BaAlBO3F2 in P63/m; DFT (PBEsol); atomic volume: 11.9 Å^3/atom; vs lab value: volume = 12.12 Å³/atom (diffraction)
tetragonal Al$_3$P$_2$As in P$\bar{4}$m2, at 4 GPa; PET-OMat-S+D3(BJ) (machine-learned potential); atomic volume: 20.1 Å^3/atom
hexagonal Ag$_6$InSn in P$\bar{6}$m2; DFT (r2SCAN); atomic volume: 18.6 Å^3/atom
orthorhombic Sc$_2$S$_3$ in Pnma; vdW-DF3-opt2; atomic volume: 18.0 Å^3/atom
Ag2MgGeSeTe3 in Cm; B3PW91; atomic volume: 30.7 Å^3/atom
rhombohedral V$_3$Nb$_3$Ir$_2$ in R32; MACE-MPA-0 (machine-learned potential); atomic volume: 15.3 Å^3/atom
Sc3N in P63/mcm; DFT (PBEsol); atomic volume: 18.5 Å^3/atom
PbGe8Si3 in P3m1; GFN1-xTB (tight binding); atomic volume: 25.1 Å^3/atom
B2 RuAl in Pm$\bar{3}$m; optB88-vdW; atomic volume: 13.6 Å^3/atom; vs lab value: volume = 13.39 Å³/atom (diffraction)
tetragonal VNb$_3$ in P4/mmm; hybrid DFT (HSE06); atomic volume: 16.7 Å^3/atom
PdNi2AgSn2 in Cmmm, +2.4% biaxial strain in the (100) plane; DFT (r2SCAN); atomic volume: 18.2 Å^3/atom
CsRbAu2Te2Se4 in C2, -0.5% uniaxial strain along [100]; PET-OMat-S+D3(BJ) (machine-learned potential); atomic volume: 31.4 Å^3/atom
tetragonal NiPdZn$_5$ in P4/mmm; DFT (PBEsol); atomic volume: 14.0 Å^3/atom
CsTaOBrCl3 in P1; SevenNet-l3i5+D3(BJ) (machine-learned potential); atomic volume: 27.0 Å^3/atom
orthorhombic HF in Cmc2$_1$, at 1 GPa; HSE06+D3 (remark: doubtful: two programs disagree under rVV10); atomic volume: 8.2 Å^3/atom
trigonal CaMg$_2$Bi$_2$ in P$\bar{3}$m1, at 2 GPa; PET-OMAD-S+D3(BJ) (machine-learned potential); atomic volume: 26.7 Å^3/atom; vs lab value: CaMg2Bi2 (P-3m1) at ambient pressure: volume = 29.76 Å³/atom (diffraction)
tetragonal AgHg$_2$InS$_4$ in I$\bar{4}$2m, +1% uniaxial strain along [001]; r2SCAN+SOC; atomic volume: 25.2 Å^3/atom
rhombohedral ordered In$_{0.5}$Ga$_{0.5}$N in R$\bar{3}$m; DFT (PBEsol); atomic volume: 10.9 Å^3/atom
tetragonal BaAu$_2$Sn$_2$ in I4/mmm; MS-PBEl; atomic volume: 26.2 Å^3/atom; vs lab value: BaAu2Sn2 (P4/nmm): volume = 25.76 Å³/atom (273 K, diffraction)
trigonal Ga$_2$NAs in P3m1, +1% biaxial strain in the (11-20) plane; DFT (PBEsol); atomic volume: 16.8 Å^3/atom
tetragonal Hf$_2$LiIn in P4/mmm; DFT (r2SCAN); atomic volume: 19.7 Å^3/atom
monoclinic BiSbAlS$_4$Br in Cm; rVV10; atomic volume: 24.2 Å^3/atom
hexagonal YHBr$_2$ in P6$_3$/mmc, -2.4% biaxial strain in the (0001) plane; DFT-LDA; atomic volume: 20.0 Å^3/atom
cubic ordered ZnS$_{0.25}$Se$_{0.75}$ in P$\bar{4}$3m, at 6 GPa; DFT (PBEsol); atomic volume: 20.0 Å^3/atom